First-principles data

crystal & space group & system & functional & volume [Å³ per atom] & experiment \\
\hline
InSb & P4/mmm & - & PBEsol & 28.0 & InSb (F-43m): volume 33.85 Å³/atom (diffraction) \\
CsCl-type YZn & - & - & r2SCAN & 22.6 & volume 22.90 Å³/atom (diffraction) \\
HfO₂ & Pbca, No. 61 & - & PET-OMat-S (machine-learned potential) & 13.2 & volume 11.04 Å³/atom (diffraction) \\
BaH₂ & Pnma, No. 62 & - & PET-OMat-S (machine-learned potential) & 18.8 & volume 18.54 Å³/atom (diffraction) \\
In₅N₂P₃ & Imm2, No. 44 & -1.5% uniaxial strain along [100] & vdW-DF-cx & 21.4 & - \\
Ti₂Sn & P6₃/mmc, No. 194 & +0.5% biaxial strain in the (0001) plane & PBEsol & 17.8 & unstrained Ti2Sn (P63/mmc): volume 17.81 Å³/atom (diffraction) \\
Mg6AuSb & Amm2 & - & r2SCAN & 21.8 & - \\
FePtNi₄ & P3m1, No. 156 & -0.5% biaxial strain in the (0001) plane & PET-OMat-S (machine-learned potential) & 12.0 & - \\
CdHgSe₂ & P3m1, No. 156 & - & PET-OMAD-S (machine-learned potential) & 28.5 & - \\
FeSeO₄ & Cmcm, No. 63 & - & PBE+U & 13.3 & - \\
defect chalcopyrite HgGa₂Se₄ & - & - & PET-OMat-S (machine-learned potential) & 27.2 & - \\
ZnS & R3m, No. 160 & at 12 GPa & Stillinger-Weber (force field) & 18.2 & ZnS (15-layer polytype, R3m) at ambient pressure: volume 19.85 Å³/atom (diffraction) \\
rock-salt InN & Fm-3m, No. 225 & +1.5% biaxial strain in the (001) plane & SCAN & 12.7 & unstrained InN (P63mc): volume 15.39 Å³/atom (diffraction) \\
CrOsO₆ & P4/mbm, No. 127 & -0.5% biaxial strain in the (001) plane & PBEsol & 11.8 & - \\
HfSnO₄ & P-4m2, No. 115 & at 5 GPa & PBEsol & 10.9 & - \\
fluorite-type SnO₂ & Fm-3m, No. 225 & - & PBE & 11.4 & SnO2 (P42/mnm): volume 11.92 Å³/atom (diffraction) \\